Simulation summary

Compound & Space group & System & Functional & Remark & Result & experiment \\
\hline
Ba2ZrS2Te2 & I4/mmm & - & SevenNet-0 (machine-learned potential) & - & GH 13.07 GPa; Hill Young's modulus EH 35.23 GPa; elastic modulus C11 84.94 GPa; elastic modulus C12 35.90 GPa; elastic modulus C13 19.42 GPa; elastic modulus C33 47.80 GPa & - \\
intermetallic SrHg2Ga2 & P4/nmm & - & MACE-MPA-0 (machine-learned potential) & - & GH 8.37 GPa; Hill Young's modulus EH 23.39 GPa; elastic modulus C11 53.16 GPa; elastic modulus C12 24.28 GPa; elastic modulus C13 33.78 GPa; elastic modulus C33 57.62 GPa & - \\
cobalt palladium selenide (CoPdSe3) & R3c & - & PET-OMAD-S (machine-learned potential) & - & GH 36.38 GPa; Hill Young's modulus EH 98.51 GPa; elastic modulus C11 176.3 GPa; elastic modulus C12 94.50 GPa; elastic modulus C13 94.10 GPa; elastic modulus C33 119.0 GPa & - \\
intermetallic Ti2In & Cmcm & - & MACE-MPA-0 (machine-learned potential) & - & GH 34.62 GPa; Hill Young's modulus EH 93.34 GPa; polycrystalline Poisson's ratio ν (Hill average) 0.348; longitudinal sound velocity vl (polycrystalline) 4.869 km s⁻¹; aggregate shear-wave velocity VS 2.350 km s⁻¹; elastic Debye temperature θD 296.8 K & - \\
B2 YPd & - & - & r²SCAN & - & GH 34.07 GPa; Hill Young's modulus EH 91.49 GPa; polycrystalline Poisson's ratio ν (Hill average) 0.343; longitudinal sound velocity vl (polycrystalline) 4.339 km s⁻¹; aggregate shear-wave velocity VS 2.122 km s⁻¹; elastic Debye temperature θD 255.5 K & - \\
Cd1 Hg1 S1 Se1 & P3m1 & - & PBEsol & - & GH 14.99 GPa; Hill Young's modulus EH 41.25 GPa; elastic modulus C11 76.91 GPa; elastic modulus C12 48.15 GPa; elastic modulus C13 39.95 GPa; elastic modulus C33 88.60 GPa & - \\
HgTa2O6 & P42/mnm & - & r²SCAN & - & GH 65.75 GPa; Hill Young's modulus EH 177.7 GPa; elastic modulus C11 248.4 GPa; elastic modulus C12 166.5 GPa; elastic modulus C13 163.3 GPa & - \\
SrAuAs & P63/mmc & on the lattice of SrAuP & r²SCAN & - & GH 44.37 GPa; Hill Young's modulus EH 114.1 GPa; elastic modulus C11 200.3 GPa; elastic modulus C12 98.25 GPa; elastic modulus C13 41.92 GPa; elastic modulus C33 103.3 GPa & - \\
intermetallic Nb8Ag & I4/mmm & - & SevenNet-0 (machine-learned potential) & - & GH 11.00 GPa; Hill Young's modulus EH 32.24 GPa; elastic modulus C11 183.3 GPa; elastic modulus C12 147.6 GPa; elastic modulus C13 143.1 GPa; elastic modulus C33 185.0 GPa & - \\
Cd2 S1 Te4 Zn3 & R3m & - & Stillinger-Weber (force field) & - & GH 21.23 GPa; Hill Young's modulus EH 56.09 GPa; elastic modulus C11 78.63 GPa; elastic modulus C12 38.04 GPa; elastic modulus C13 36.49 GPa; elastic modulus C33 91.98 GPa & - \\
calcium nickel silicide (CaNi3Si2) & P6/mmm & - & PET-OMat-S (machine-learned potential) & - & GH 67.93 GPa; Hill Young's modulus EH 172.8 GPa; elastic modulus C11 188.6 GPa; elastic modulus C12 72.00 GPa; elastic modulus C13 90.91 GPa; elastic modulus C33 275.0 GPa & - \\
lutetium chromium aluminum oxide (Lu2CrAlO6) & P4/mmm & - & HSE06 & not the ground state & GH 128.4 GPa; Hill Young's modulus EH 322.8 GPa; elastic modulus C11 389.1 GPa; elastic modulus C12 168.1 GPa; elastic modulus C13 105.3 GPa; elastic modulus C33 450.9 GPa & - \\
BaCa2InO4F & I4/mcm & - & SevenNet-0 (machine-learned potential) & - & GH 42.22 GPa; Hill Young's modulus EH 107.7 GPa; elastic modulus C11 126.0 GPa; elastic modulus C12 53.67 GPa; elastic modulus C13 45.10 GPa; elastic modulus C33 185.1 GPa & - \\
YTlSeTe & P-6m2 & - & PET-OMat-S (machine-learned potential) & - & GH 19.08 GPa; Hill Young's modulus EH 48.20 GPa; elastic modulus C11 59.05 GPa; elastic modulus C12 21.19 GPa; elastic modulus C13 20.28 GPa; elastic modulus C33 63.59 GPa & - \\
MoPt3 & Pmmm & - & MACE-MPA-0 (machine-learned potential) & - & GH 113.2 GPa; Hill Young's modulus EH 299.6 GPa; energy relative to the Pmmn phase 46.86 meV per atom; polycrystalline Poisson's ratio ν (Hill average) 0.324; longitudinal sound velocity vl (polycrystalline) 4.866 km s⁻¹; aggregate shear-wave velocity VS 2.484 km s⁻¹ & - \\
Al2 Ca1 Po4 & I422 & - & PET-MAD-S 1.6 (machine-learned potential) & - & GH 11.02 GPa; Hill Young's modulus EH 28.78 GPa; elastic modulus C11 28.15 GPa; elastic modulus C12 23.64 GPa; elastic modulus C13 14.93 GPa; elastic modulus C33 66.79 GPa & - \\
Al2 S2 Se2 Zn1 & P-4 & - & PET-OMat-S (machine-learned potential) & - & GH 26.68 GPa; Hill Young's modulus EH 65.84 GPa; elastic modulus C11 62.84 GPa; elastic modulus C12 28.39 GPa; elastic modulus C13 31.12 GPa; elastic modulus C33 64.70 GPa & - \\
intermetallic Cr7Pt & I4/mmm & - & MACE-MPA-0 (machine-learned potential) & - & GH 85.11 GPa; Hill Young's modulus EH 220.3 GPa; elastic modulus C11 283.9 GPa; elastic modulus C12 119.7 GPa; elastic modulus C13 134.5 GPa; elastic modulus C33 261.6 GPa & - \\
intermetallic PdZn8 & I4/mmm & - & MACE-MPA-0 (machine-learned potential) & - & GH 23.10 GPa; Hill Young's modulus EH 63.25 GPa; elastic modulus C11 111.1 GPa; elastic modulus C12 64.20 GPa; elastic modulus C13 67.23 GPa; elastic modulus C33 106.1 GPa & - \\
Fe4Ni3 & I4/mmm & - & EAM (force field) & doubtful: it relaxed to a cell whose proportions differ from the given one's by over 8% & GH 48.34 GPa; Hill Young's modulus EH 130.0 GPa; elastic modulus C11 155.7 GPa; elastic modulus C12 130.0 GPa; elastic modulus C13 131.1 GPa; elastic modulus C33 160.6 GPa & - \\
Hg2 Se4 Si1 & I-42m & - & MACE-MPA-0 (machine-learned potential) & - & GH 8.02 GPa; Hill Young's modulus EH 21.85 GPa; elastic modulus C11 28.34 GPa; elastic modulus C12 24.45 GPa; elastic modulus C13 24.39 GPa; elastic modulus C33 36.01 GPa & - \\
intermetallic Ta4RhIn & I422 & - & MACE-MPA-0 (machine-learned potential) & doubtful: the cell is unstable against strain in DFT & GH 20.53 GPa; Hill Young's modulus EH 59.62 GPa; elastic modulus C11 251.5 GPa; elastic modulus C12 203.8 GPa; elastic modulus C13 159.1 GPa; elastic modulus C33 328.6 GPa & - \\
Cs2AgAuS2 & P-6m2 & - & PBEsol & - & GH 14.11 GPa; Hill Young's modulus EH 37.81 GPa; elastic modulus C11 74.10 GPa; elastic modulus C12 55.95 GPa; elastic modulus C13 16.27 GPa; elastic modulus C33 51.94 GPa & - \\
α-NbO2 & I41/a & - & MACE-MPA-0 (machine-learned potential) & - & GH 68.31 GPa; Hill Young's modulus EH 184.9 GPa; elastic modulus C11 319.8 GPa; elastic modulus C12 131.3 GPa; elastic modulus C13 166.1 GPa; elastic modulus C33 327.2 GPa & shear modulus = 97.19 GPa (tetragonal, 296 K, Hill average from single-crystal constants, ultrasonic pulse), C11 = 433 GPa (single crystal, 293 K), C12 = 93 GPa (single crystal, 293 K), C13 = 171 GPa (low-temperature phase (distorted rutile), at low temperature), C33 = 388 GPa (295 K, ultrasonic velocities) \\
CaAuF5 & P-1 & - & r²SCAN & - & GH 12.08 GPa; Hill Young's modulus EH 30.67 GPa; polycrystalline Poisson's ratio ν (Hill average) 0.270; longitudinal sound velocity vl (polycrystalline) 2.873 km s⁻¹; aggregate shear-wave velocity VS 1.613 km s⁻¹ & - \\
intermetallic VRe2 & Fd-3m & on the lattice of VMn2 & MACE-MPA-0 (machine-learned potential) & - & GH 187.8 GPa; Hill Young's modulus EH 528.0 GPa; elastic modulus C11 1076 GPa; elastic modulus C12 860.0 GPa; elastic modulus C44 272.2 GPa; polycrystalline Poisson's ratio ν (Hill average) 0.406 & - \\
N1 Nb1 O2 Sr1 & P4/mmm & - & r²SCAN & - & GH 124.6 GPa; Hill Young's modulus EH 308.9 GPa; energy relative to the Ima2 phase 81.99 meV per atom; polycrystalline Poisson's ratio ν (Hill average) 0.240; longitudinal sound velocity vl (polycrystalline) 8.002 km s⁻¹ & - \\
cobalt copper antimonide (CoCuSb3) & P6_3mc & - & MACE-MPA-0 (machine-learned potential) & - & GH 22.90 GPa; Hill Young's modulus EH 63.12 GPa; elastic modulus C11 116.7 GPa; elastic modulus C12 70.60 GPa; elastic modulus C13 72.76 GPa; elastic modulus C33 110.6 GPa & - \\
Nb3Co3Al2 & R32 & - & MACE-MPA-0 (machine-learned potential) & - & GH 38.39 GPa; Hill Young's modulus EH 107.9 GPa; elastic modulus C11 246.2 GPa; elastic modulus C12 187.8 GPa; elastic modulus C13 140.4 GPa; elastic modulus C33 286.4 GPa & - \\
intermetallic CdTi2Mo & P4/mmm & - & PET-MAD-S 1.6 (machine-learned potential) & - & GH 52.38 GPa; Hill Young's modulus EH 136.0 GPa; elastic modulus C11 200.7 GPa; elastic modulus C12 91.20 GPa; elastic modulus C13 75.54 GPa; elastic modulus C33 144.5 GPa & - \\
Ba1 O8 Sr1 Te2 & P-3m1 & - & r²SCAN & - & GH 12.10 GPa; Hill Young's modulus EH 33.43 GPa; elastic modulus C11 67.13 GPa; elastic modulus C12 44.08 GPa; elastic modulus C13 32.54 GPa & - \\
ZrCr2Pd9 & P4/mmm & - & PET-OMat-S (machine-learned potential) & - & GH 72.34 GPa; Hill Young's modulus EH 185.6 GPa; elastic modulus C11 207.2 GPa; elastic modulus C12 112.3 GPa; elastic modulus C13 109.8 GPa; elastic modulus C33 202.2 GPa & - \\